First-principles data

vdW-DF predicts that Ga2MgSc4Zn in P4/mmm, no. 123 (remark: doubtful: it includes the strain energy of another functional's geometry) has a formation energy of -0.41 eV per atom.
SevenNet-l3i5 (machine-learned potential) predicts that AlO8RbSe2 in P-3m1, no. 164 (at 8 GPa) has a volume of 13.9 Å³ per atom.
HISS+SOC predicts that C12H8AgN5O3 in C2, no. 5 (at 3 GPa) has a calculated band gap of 3.49 eV.
PBEsol gives CaPb2SSnTe3 in Pm, no. 6 a formation energy of -0.69 eV per atom.
PBEsol predicts that Cu2KNaSeTe in P-3m1, no. 164 (+3.6% [11-20]/[1-100] shear strain) has an energy relative to the unstrained cell of 2.672 meV/atom and a shear stress of 1.083 GPa.
PET-OMat-S (machine-learned potential) gives GeMgS2 in P4/mmm, no. 123 a bulk modulus of 68 GPa.
r2SCAN+rVV10 gives Ga2MnS4 in P-3m1, no. 164 (remark: not the ground state) a volume of 20.6 Å³ per atom. In experiments on Ga2MnS4 (C2/c), the volume is 20.77 Å³/atom (diffraction).
r2SCAN gives Cd4Hg2SSeTe4 in C222, no. 21 (+1% equibiaxial strain in (001), other strain components zero) a calculated smallest direct gap of 0.300 eV.
r2SCAN predicts that Se8Sr6Ta in Fm-3m, no. 225 has a volume of 31.4 Å³ per atom.
HSE06 gives BaLaNS in Pca21, no. 29 a volume of 28.2 Å³ per atom.
MACE-MPA-0 (machine-learned potential) gives tetragonal O7Ru2Sr3 ((110) plane strained biaxially by +1%) a volume of 13.6 Å³ per atom. Measurements on unstrained O7Ru2Sr3 (I4/mmm) find a volume of 12.96 Å³/atom (diffraction).
HSE06 predicts that RhTi6W5 in Immm, no. 71 has a density of states within about 0.4 eV of the Fermi level of 0.957 states/eV per atom.
MACE-MPA-0 (machine-learned potential) predicts that SZn in P3m1, no. 156 (at 2 GPa) has a volume of 19.7 Å³ per atom. Experimentally, SZn (4-layer polytype, P63mc) at ambient pressure has a volume of 19.81 Å³/atom (diffraction).
PBEsol predicts that CrS2Sr in P4/nmm, no. 129 has a density of states within about 0.2 eV of the Fermi level of 0.232 states/eV per atom, a spin polarisation near the Fermi level of 11.72 %, a largest spin moment on one atom of 3.233 μB, a magnetocrystalline anisotropy (positive for an easy axis) of 0.044 meV/atom, a magnetocrystalline anisotropy per volume (positive for an easy axis) of 0.330 MJ/m³ and an orbital moment of the most magnetic element of -0.021 μB.
r2SCAN+rVV10 predicts that BiCrO3 in Pm-3m, no. 221 (remark: not the ground state) has a net magnetic moment of 0.60 μB per atom. In the lab, BiCrO3 (C2/c) shows a saturation moment per atom of 0.01 μB (in a saturating field, approximate weak net moment of antiferromagnet, below 120 K).
v2-sregTM gives L12 Pt3V a density of states within about 0.2 eV of the Fermi level of 0.950 states/eV per atom, a spin polarisation near the Fermi level of 67.02 % and a largest spin moment on one atom of 1.437 μB. When Pt3V (phase not stated) is measured, the ordered moment is 1 μB (for V, 1.7 K, atomically ordered).
HSE06 predicts that Y2P in P4/nmm has a formation energy of -1.06 eV per atom.
BEEF-vdW predicts that Au2IrSc4Zn in R-3m, no. 166 (in the Sc4IrCu2Zn lattice) has a density of states within about 0.2 eV of the Fermi level of 0.753 states/eV per atom.
PBEsol gives RhCo in C2/m a volume of 12.0 Å³ per atom.
r2SCANh predicts that CdF6MgRb2 in Fm-3m, no. 225 ((001) plane strained biaxially by +2%) has a calculated band gap of 6.78 eV.
AM05 predicts that CMo2Zn2 in P63/mmc, no. 194 has a density of states within about 0.2 eV of the Fermi level of 0.771 states/eV per atom.
PBEsol gives CV2W in Cmcm, no. 63 (in the NbV2C lattice) a reflectance at 589 nm of 54.07 %, a refractive index at 589 nm of 3.533, an extinction coefficient at 589 nm of 3.197, a refractive index at 193 nm of 1.753 and an extinction coefficient at 193 nm of 2.409.
r2SCAN gives Mo5Ni2Ru3 in Cm, no. 8 a density of states within about 0.2 eV of the Fermi level of 0.899 states/eV per atom.
SevenNet-0 (machine-learned potential) predicts that In3Pt7 in C2/m, no. 12 has a lowest optical phonon at the zone centre (negative if imaginary) of 37.17 cm⁻¹.